Simulation summary

HfSSe in #164, pressure: 4 GPa; rev-vdW-DF2; lowest optical phonon at the zone centre (negative if imaginary): 30.47 cm⁻¹
ordered AlAs0.5Sb0.5 in #156, biaxial ε_∥ = -3%, (0001) plane; GGA-PBEsol; lowest optical phonon at the zone centre (negative if imaginary): 32.24 cm⁻¹
HfMoTi2O8 in #3; PET-OMat-S (machine-learned potential); lowest optical phonon at the zone centre (negative if imaginary): 112.8 cm⁻¹
Mg4TeSeS2 in Cm; SevenNet-l3i5 (machine-learned potential); lowest optical phonon at the zone centre (negative if imaginary): 51.11 cm⁻¹
GaAlBN3 in #156, pressure: 7.5 GPa; PET-MAD-S 1.6 (machine-learned potential); lowest optical phonon at the zone centre (negative if imaginary): 148.3 cm⁻¹
TaMo in #65, biaxial ε_∥ = +2.25%, (100) plane; EAM (force field); lowest optical phonon at the zone centre (negative if imaginary): 107.1 cm⁻¹
VCrN2 in Pmm2; PET-OMat-S (machine-learned potential); lowest optical phonon at the zone centre (negative if imaginary): 277.2 cm⁻¹
PtS2 in #164, +1.6% strain along the [1-100] axis, no transverse cell relaxation; PBE+D3(BJ); lowest optical phonon at the zone centre (negative if imaginary): 286.9 cm⁻¹
K2Ag2SeTe in #99, +0.8% strain applied along the [001] axis; GGA-PBE; lowest optical phonon at the zone centre (negative if imaginary): 11.95 cm⁻¹
AgAl3 in #123, lattice parameters set to CoAl3 values; MACE-MPA-0 (machine-learned potential); lowest optical phonon at the zone centre (negative if imaginary): 134.3 cm⁻¹
B1 PbSe, +1% strain applied along the [110] axis; rev-vdW-DF2; lowest optical phonon at the zone centre (negative if imaginary): 42.17 cm⁻¹
gamma-Ge3N4; GGA-PBEsol; lowest optical phonon at the zone centre (negative if imaginary): 150.0 cm⁻¹; mean electronic relative permittivity: 6.861; long-wavelength refractive index (mean over directions): 2.619; birefringence (extraordinary less ordinary index): 0.000; vs observed: refractive index = 2.4 (Brillouin scattering combined with laser ultrasonics)
FeMo7 in #229; EAM (force field); lowest optical phonon at the zone centre (negative if imaginary): 134.5 cm⁻¹
NiAs-type RhTe; GGA-PBEsol; lowest optical phonon at the zone centre (negative if imaginary): 80.09 cm⁻¹
CdZn3S3Se in #156, lattice parameters set to MgZn3S3Se values; GGA-PBEsol; lowest optical phonon at the zone centre (negative if imaginary): 35.31 cm⁻¹
TlInSSe in #160; GGA-PBE; lowest optical phonon at the zone centre (negative if imaginary): 42.02 cm⁻¹
PbSiP2 in #156; PET-MAD-S 1.6 (machine-learned potential); lowest optical phonon at the zone centre (negative if imaginary): 67.00 cm⁻¹
BAl2N3 in #71; GGA-PBE; lowest optical phonon at the zone centre (negative if imaginary): -714.2 cm⁻¹
NiMo in #123; GGA-PBEsol; lowest optical phonon at the zone centre (negative if imaginary): 184.8 cm⁻¹
ordered Ga0.25Al0.75As in #38, +3% strain along the [100] axis, no transverse cell relaxation; GGA-PBEsol; lowest optical phonon at the zone centre (negative if imaginary): 64.67 cm⁻¹
Zn4SSe2Te in #8; PET-OMAD-S (machine-learned potential); lowest optical phonon at the zone centre (negative if imaginary): 46.67 cm⁻¹
Zn2Si2C3 in R3m; SevenNet-l3i5 (machine-learned potential); lowest optical phonon at the zone centre (negative if imaginary): 64.15 cm⁻¹
In2GaAlO6 in Cm; GGA-PBE; lowest optical phonon at the zone centre (negative if imaginary): 80.72 cm⁻¹
ordered Ta0.75Nb0.25C in #65; PET-MAD-S 1.6 (machine-learned potential); lowest optical phonon at the zone centre (negative if imaginary): -28.48 cm⁻¹